We ran rSCAN on MgAs2O6 (P-31m) and found that its calculated band gap is 3.95 eV.
When molybdenum mononitride (Pnma) is calculated with SevenNet-0 (machine-learned potential), the bulk modulus is 345 GPa. Experimentally, MoN (P63mc) has a bulk modulus of 360 GPa (polycrystal, ultrasonic velocities).
When Pb5CdSe3S3 (P4/mmm) is calculated with SOGGA, the lowest optical phonon at the zone centre (negative if imaginary) is 20.23 cm⁻¹.
We ran r²SCAN on Ga2AlAsN2 (C222_1) and found that its static dielectric constant is 12.7.
We ran LDA (VWN) on YUO4 (I4_1/amd) and found that its net magnetic moment is 0.17 μB per atom.
We ran HSE06 on NbPt3 (Pm-3m) (+1.5% uniaxial strain along [001], other dimensions held) and found that its density of states within about 0.2 eV of the Fermi level is 1.105 states/eV per atom and its mean Fermi velocity is 3.029 10⁵ m/s.
We ran r²SCAN on C8H5ClN4 (P-1) and found that its mean electron effective mass is 2.31 electron masses.
We ran GW (G₀W₀@r2SCAN) on HfSnPtSe6 (P3m1) and found that its calculated band gap is 0.73 eV.